DFT results

We ran DFT (r2SCAN) on HfZrN2O (space group I4mm, #107) (at p = 9 GPa) and found that its calculated E_gap is 2.24 eV.
When TiNiSi (space group P63mc, #186) is calculated with AM05, the calculated E_gap is 0.00 eV.
We ran DFT (PBEsol) on CdSn3 (space group I4/mmm, #139) (cell parameters taken from InSn3) and found that its calculated E_gap is 0.00 eV.
When La2LuScO6 (space group P-6m2, #187) is calculated with DFT (r2SCAN), the calculated E_gap is 2.08 eV.
As measured, unstrained SrCuO2 (phase not stated) has an optical gap of 1.8 eV. When tetragonal SrCuO2 (+0.8% (001) biaxial strain) is calculated with LDA (VWN), the calculated E_gap is 0.00 eV.
When CsAuSe2O8 (space group P-1, #2) is calculated with PBE0, the calculated E_gap is 4.43 eV.
When BaAl2ZrO6 (space group P-3m1, #164) (cell parameters taken from PbAl2ZrO6) is calculated with hybrid DFT (HSE06), the calculated E_gap is 3.53 eV.
When Ag3Te2 (space group P4mm) is calculated with MS1, the calculated E_gap is 0.00 eV.
When HfSeH2 (space group R3m, #160) (under biaxial strain of -2.25% in the (0001) plane, other dimensions fixed) is calculated with mBJ, the calculated E_gap is 1.47 eV.
When Mg2Ge2AsP3 (space group C2) is calculated with hybrid DFT (HSE06), the calculated E_gap is 2.05 eV.
When Ca4Cd2SbAsBi2 (space group Cm) (on the lattice of Ca4Zn2SbAsBi2) is calculated with hybrid DFT (HSE06), the calculated E_gap is 0.75 eV.
When AgRhPbS4 (space group Imma) is calculated with DFT (LDA), the calculated E_gap is 0.19 eV.
We ran hybrid DFT (HSE06) on Cd3Mg5S6Se2 (space group P3m1, #156) and found that its calculated E_gap is 2.24 eV.
When SrSnN2 (space group I-42d, #122) (cell parameters taken from CaSnN2) is calculated with hybrid DFT (HSE06), the calculated E_gap is 2.83 eV.
When Zn3SeTe2 (space group P63mc) is calculated with r2SCAN+D4, the calculated E_gap is 1.11 eV.
We ran DFT (r2SCAN) on ZnPd2Cu (space group Fm-3m, #225) and found that its calculated E_gap is 0.00 eV.
When SnPt2Se6 (space group C2/m, #12) is calculated with hybrid DFT (HSE06), the calculated E_gap is 0.74 eV.
When CdCN2 (space group R-3m, #166) is calculated with WC, the calculated E_gap is 0.00 eV.
We ran optB88-vdW on PNO2H6 (space group C2/m) and found that its calculated E_gap is 0.00 eV.
We ran AM05 on PbCdSe2 (space group R3m) and found that its calculated E_gap is 0.92 eV.
We ran hybrid DFT (HSE06) on La2IrNi2 (space group Immm, #71) and found that its calculated E_gap is 0.00 eV.
When HfWZr2C4 (space group Pmmm, #47) is calculated with hybrid DFT (HSE06), the calculated E_gap is 0.00 eV.
When La4CuIn3 (space group Pmm2, #25) (uniaxial strain ε = -0.5% along [010]) is calculated with DFT (PBEsol), the calculated E_gap is 0.00 eV.
We ran hybrid DFT (HSE06) on ZrTiTa2Mo6 (space group Amm2, #38) (-0.5% (001) biaxial strain) and found that its calculated E_gap is 0.00 eV.
We ran hybrid DFT (HSE06) on Mg3Cu2 (space group P-3m1, #164) and found that its calculated E_gap is 0.00 eV.
We ran optB88-vdW on TaGe (space group I41/amd, #141) and found that its calculated E_gap is 0.00 eV.
In the lab, ZnTe (P63mc) shows a band gap of 2.3 eV (nanostructure, micro-photoluminescence of single nanowires at room temperature). When wurtzite ZnTe (space group P63mc) (+2% biaxial strain in the (11-20) plane) is calculated with hybrid DFT (HSE06), the calculated E_gap is 1.91 eV.
When Mg2AuN (space group R-3m, #166) is calculated with DFT (r2SCAN), the calculated E_gap is 0.00 eV.
We ran HISS on CdZn4Se3Te2 (space group R3m) and found that its calculated E_gap is 1.25 eV.
When In4PAs3 (space group P3m1, #156) is calculated with hybrid DFT (HSE06), the calculated E_gap is 0.60 eV.
We ran hybrid DFT (HSE06) on In3Ga2Al2As7 (space group R3m) and found that its calculated E_gap is 0.80 eV.
We ran DFT (r2SCAN) on Y6Sb3TeSe2 (space group C2/m, #12) and found that its calculated E_gap is 0.00 eV.